1. CuSr2F6 (Cmce, No. 64): r2SCAN+U+rVV10 volume per atom 14.7 Å³ per atom [expt.: volume = 14.88 Å³/atom (diffraction)]
2. VMgF5 (C2/c, No. 15): r2SCAN+U volume per atom 12.3 Å³ per atom
3. Mg2Ni7 (C2/m): PBEsol heat of formation -0.09 eV/atom
4. V4GaSnC2 (P-6m2): r2SCAN density ρ 6.88 g/cm³, E_compound − E_competing phases 46 meV atom⁻¹, cohesive energy of the solid 5.46 eV/atom, DOS at EF 0.59 per eV per atom
5. MnCd2I6 (P-31m, No. 162): r2SCAN+U+rVV10 largest atomic magnetic moment 4.63 μ_B, magnetization 0.00 T, ferromagnetic stabilization energy relative to the lowest competing magnetic order -1 meV per magnetic atom
6. Zr6ZnN3 (P21/m, No. 11): r2SCAN density ρ 6.80 g/cm³, E_compound − E_competing phases 75 meV atom⁻¹, cohesive energy of the solid 6.23 eV/atom, DOS at EF 0.44 per eV per atom
7. MgGeN2 (I-42d): HSE06 calculated minimum direct band gap 3.96 eV [expt.: MgGeN2 (Pna21): band gap = 4.28 eV (film, optical transmittance)]
8. Sr3P4 (Fdd2, No. 43): HSE06 calculated minimum direct band gap 1.69 eV